DFT results

Crystal & Space group & System & Method & Remark & Result & experiment \\
\hline
tetragonal AsGa$_5$Sb$_4$ & I$\bar{4}$m2, no. 119 & - & DFT (PBEsol) & - & bulk modulus B 54 GPa & - \\
orthorhombic Cu$_2$S$_3$Sn & Imm2, no. 44 & - & rSCAN & - & density of states within about 0.2 eV of the Fermi energy 0.042 states/eV per atom & - \\
rhombohedral CaGeTe$_2$ & R$\bar{3}$m, no. 166 & - & WC & - & hole effective mass (harmonic mean over directions) 0.911 mₑ & - \\
monoclinic Al$_3$Fe$_2$Ga & C2, no. 5 & +0.5% equibiaxial strain in (001) & DFT (PBEsol) & - & strain energy per atom 0.621 meV per atom; average of the two in-plane principal stresses (tension taken as positive) 1.567 GPa & - \\
tetragonal AuMg$_2$NbPd$_2$ & I4/mmm, no. 139 & - & DFT (PBEsol) & - & speed of sound (longitudinal, polycrystalline) 4.667 km/s; transverse sound velocity v$_t$ of the polycrystalline aggregate 2.492 km/s; Debye temperature from elastic constants 329.0 K & - \\
tetragonal ScSe$_2$Zn & P4/mmm, no. 123 & - & DFT (PBEsol) & - & electrical resistivity at 300 K 26.2 μΩ cm & - \\
monoclinic Pt$_5$Rh & P2/m, no. 10 & - & r2SCAN+D3(BJ)-ATM & - & density of states within about 0.4 eV of the Fermi energy 1.499 states/eV per atom & - \\
orthorhombic AgBiBr$_3$Cl$_3$Fr$_2$ & Fmm2, no. 42 & - & GAM & - & mean clamped-ion dielectric constant 4.147; direction-averaged n(0) 2.037 & - \\
trigonal Al$_2$C$_2$HfSc$_3$ & P3m1, no. 156 & - & SevenNet-l3i5 (machine-learned potential) & - & bulk modulus B 92 GPa & - \\
hexagonal Ir$_3$MoRu$_3$Ta & P$\bar{6}$m2, no. 187 & - & OFR2 & - & density of states within about 0.2 eV of the Fermi energy 0.758 states/eV per atom & - \\
monoclinic GeH$_3$K & P2$_1$/m, no. 11 & - & r2SCAN+D3(BJ)-ATM & - & ε(0) 6.6 & - \\
orthorhombic AsAu & Cmcm, no. 63 & keeping the AuSb lattice & BEEF-vdW & - & density of states within about 0.2 eV of the Fermi energy 0.546 states/eV per atom; mean magnitude of the group velocity on the Fermi surface 5.074 10⁵ m/s & - \\
triclinic As$_3$HgMgPSn$_2$ & P1, no. 1 & +1.5% equibiaxial strain in (001) & DFT (PBEsol) & - & cell volume per atom 27.3 Å³/atom & - \\
monoclinic CdPbSe$_4$Sn$_2$ & C2/m, no. 12 & -1.5% equibiaxial strain in (010) & HSE06 hybrid DFT & - & calculated direct gap E$_g$,dir 0.933 eV; strain energy per atom 3.373 meV per atom; average of the two in-plane principal stresses (tension taken as positive) -1.375 GPa & - \\
tetragonal Ga$_2$SbSe$_4$ & I4/m, no. 87 & - & r2SCAN meta-GGA & - & density of states within about 0.4 eV of the Fermi energy 0.383 states/eV per atom & - \\
NSe & C2/c & at 0.5 GPa & rVV10 & - & min. optical phonon freq. at Γ (imag. as negative) 38.05 1/cm & - \\
monoclinic Cd$_2$PSb$_3$Si$_2$ & C2, no. 5 & - & mBEEF & - & cell volume per atom 27.5 Å³/atom & - \\
cubic CaCu$_4$In & F$\bar{4}$3m, no. 216 & - & SevenNet-0 (machine-learned potential) & - & ΔH$_f$ -0.18 eV per atom & - \\
tetragonal N$_4$Ta$_3$Ti$_3$ & P4mm, no. 99 & keeping the Ta$_3$W$_3$N$_4$ lattice & v2-sregTM & - & density of states within about 0.2 eV of the Fermi energy 0.466 states/eV per atom & - \\
BaCa4Cd & P4/mmm & +1.5% biaxial strain in the (001) plane & AM05 & without LO-TO splitting & highest Γ-point phonon frequency 179 1/cm & - \\
ZrW2O8 & P-3m1 & - & PET-OMat-S+D3(BJ) (machine-learned potential) & doubtful: the cell is unstable against strain in DFT & shear modulus (VRH average) 7.46 GPa; Young's modulus E in the Hill approximation 21.01 GPa; stiffness matrix element C11 96.43 GPa; stiffness matrix element C12 64.91 GPa; stiffness matrix element C13 25.27 GPa; stiffness matrix element C33 25.61 GPa & - \\
CsRb3H4Se4 & P1 & - & MACE-MPA-0 (machine-learned potential) & doubtful: it relaxed to a cell whose proportions differ from the given one's by over 8% & cell volume per atom 30.5 Å³/atom & - \\
rhombohedral Ga$_5$N$_2$PSb$_2$ & R3m, no. 160 & - & DFT (PBEsol) & - & ΔH$_f$ 0.07 eV per atom & - \\
VZrSnSe6 & R3 & - & rVV10 & without LO-TO splitting & highest Γ-point phonon frequency 252 1/cm & - \\
rhombohedral Mo$_3$SeTe$_5$ & R3, no. 146 & - & r2SCAN+rVV10 & without LO-TO splitting & highest Γ-point phonon frequency 306 1/cm & - \\
trigonal Ag$_2$BaS$_2$ & P$\bar{3}$m1, no. 164 & - & HSE06 hybrid DFT & - & cell volume per atom 24.2 Å³/atom & volume = 23.97 Å³/atom (diffraction) \\
trigonal CdHg$_2$Te$_6$Zn$_3$ & P3m1, no. 156 & - & r2SCAN meta-GGA & - & cell volume per atom 31.9 Å³/atom & - \\
tetragonal Hg$_4$S$_2$SeTe & I$\bar{4}$2m, no. 121 & keeping the Cd$_4$S$_2$SeTe lattice & TPSSh & - & calculated E$_{gap}$ 0.00 eV & - \\
bixbyite In$_2$O$_3$ & Ia$\bar{3}$, no. 206 & - & DD-r2SCANH & - & calculated direct gap E$_g$,dir 3.509 eV & optical gap = 3.71 eV (bixbyite) \\
trigonal AgGa$_2$Ni$_2$ & P$\bar{3}$m1, no. 164 & - & DFT-LDA & - & density of states within about 0.2 eV of the Fermi energy 0.435 states/eV per atom & - \\
monoclinic C$_3$GeSi$_3$Sn$_5$ & Cm, no. 8 & +2% equibiaxial strain in (010) & r2SCAN meta-GGA & - & calculated E$_{gap}$ 0.00 eV & - \\
rhombohedral OsTi & R$\bar{3}$m, no. 166 & - & PET-OMAD-S (machine-learned potential) & - & bulk modulus B 234 GPa & - \\